Experimentally, Pb2Nb2O3(SeO3)4 (monoclinic) has a band gap of 3.15 eV.
Q: What does evGW0 give for Pb2Nb2O3(SeO3)4 [C2/c] (on the r2SCAN structure)?
A: The calculated band gap is 4.92 eV.

In the lab, V2O5 (Pmmn) shows a band gap of 2.3 eV.
Q: What does revTPSS give for orthorhombic V2O5 [Pmmn, #59]?
A: The calculated band gap is 1.93 eV.

Q: What does QSGW with the vertex give for trigonal Ba3Bi2TeO9 [P-3c1, #165] (at the r²SCAN equilibrium geometry)?
A: The calculated band gap is 4.34 eV.

Measurements on Sb2Te3 (R-3m) find a band gap of 0.28 eV.
Task: estimate the DFT-PBEsol result for rhombohedral Sb2Te3.
Answer: calculated band gap 0.00 eV

When CuWO4 (P-1) is measured, the band gap is 2.3 eV (triclinic, wolframite-related, 300 K, optical absorption).
Q: What does r2SCAN+U give for triclinic CuWO4 [P-1, #2]?
A: The calculated band gap is 2.13 eV.

Q: What does r2SCAN0 give for monoclinic Tl2BiP2S7 [C2/c, #15] (r2SCAN+rVV10 optimized structure)?
A: The calculated band gap is 3.64 eV.

Experimentally, AgI (F-43m) has a band gap of 2.8 eV (zincblende).
Q: What does DFT-PBEsol give for γ-AgI?
A: The calculated band gap is 1.20 eV.

As measured, YVO4 (I41/amd) has a band gap of 3.78 eV (optical absorption).
Q: What does revPBE give for tetragonal YVO4 [I4_1/amd, #141]?
A: The calculated band gap is 2.91 eV.

Q: What does HISS give for orthorhombic KIn(TeO3)2 [Pnma, #62] (at the r²SCAN equilibrium geometry)?
A: The calculated band gap is 4.55 eV.

Q: What does G0W0 from r2SCAN give for NaLuS2 [R-3m] (on the r2SCAN structure)?
A: The calculated band gap is 4.01 eV.

Measurements on CdSnP2 (I-42d) find a band gap of 1.17 eV.
Task: estimate the r2SCAN+rVV10, corrected for spin-orbit coupling result for chalcopyrite CdSnP2 [I-42d, #122].
Answer: calculated band gap 0.81 eV

When Zn2In2S5 (R3m) is measured, the band gap is 2.62 eV (IIIa, 300 K, direct, E perpendicular to c, reflection).
Q: What does optB86b-vdW give for rhombohedral Zn2In2S5 [R3m, #160]?
A: The calculated band gap is 0.07 eV.